Calculated properties

ordered Mg0.2Cd0.4Hg0.4S (space group R3m, rhombohedral), at 6 GPa; PET-OMat-S (machine-learned potential); volume 24 Å3/atom
ordered Sn0.5Ge0.5P (space group I-42d, tetragonal); PET-MAD-S 1.6 (machine-learned potential); volume 22 Å3/atom
CoGaF6 (space group R-3, rhombohedral), +0.75% uniaxial strain along [0001]; CHGNet 0.3.0 (machine-learned potential); volume 12 Å3/atom
In4Co3FeTi8 (space group P1, triclinic), at 12 GPa; r2SCAN; volume 15 Å3/atom
C4H10 (space group P2_1/c, monoclinic), at 1 GPa; HSE06+D3; volume 7 Å3/atom
Rh3Ti5 (space group Im-3m, cubic); PBEsol; volume 15 Å3/atom
Pt4Si5 (space group I4/mmm, tetragonal); PBEsol; volume 14 Å3/atom
Sn2Si5C (space group I-4, tetragonal); vdW-DF-cx; volume 20 Å3/atom
K3MgZn2P3O12 (space group C2); PBEsol; volume 16 Å3/atom
Pt2NbLi (space group P4/mmm, tetragonal); SevenNet-0 (machine-learned potential); volume 15 Å3/atom
hexagonal zinc telluride (space group P6_3mc, hexagonal), +2% uniaxial strain along [11-20]; AM05; volume 29 Å3/atom; vs experimental value: unstrained ZnTe (P63mc): volume 27.59 Å³/atom (diffraction)
Fe2MoB4 (space group Immm, orthorhombic); MACE-MPA-0 (machine-learned potential); volume 8 Å3/atom; vs experimental value: volume 8.47 Å³/atom (diffraction)